DFT results

Zn₃Ga₂RuSc₃ (P-62m, #189) | SG4 | volume: 17.0 Å³/atom
cubic Mg₂Ge | r2SCAN | volume: 21.4 Å³/atom
Mo₃W₂Nb₄ (P-3m1, #164) | r2SCAN | volume: 16.6 Å³/atom
TlCs₂Cl₅ (I4mm, #107) | r2SCAN | volume: 37.2 Å³/atom; vs lab value: TlCs2Cl5 (Pnma): volume = 32.49 Å³/atom (diffraction)
Zn2SnSe4 (P-42m) | PET-MAD-S 1.6 (machine-learned potential) | volume: 25.6 Å³/atom
CrPbO₄ (I4₁/a, #88) | PET-MAD-S 1.6 (machine-learned potential) | volume: 14.0 Å³/atom; vs lab value: CrPbO4 (P21/c): volume = 14.67 Å³/atom (diffraction)
Pt10InGa5 (P2/m) | HSE06 | volume: 15.3 Å³/atom
Sn₄SeSTe₂ (Pm, #6) | PBEsol | volume: 28.3 Å³/atom
Hf6N5 (C2/m) | PBEsol | volume: 12.4 Å³/atom
CuNiLaSi₂ (P4/nmm, #129) | r2SCAN | volume: 16.5 Å³/atom
Ga₂CdGeN₄ (I-42m, #121) | MACE-MPA-0+D3(BJ) (machine-learned potential) | volume: 12.4 Å³/atom
ScNbCo2 (P4/mmm) | PET-OMat-S (machine-learned potential) | volume: 15.2 Å³/atom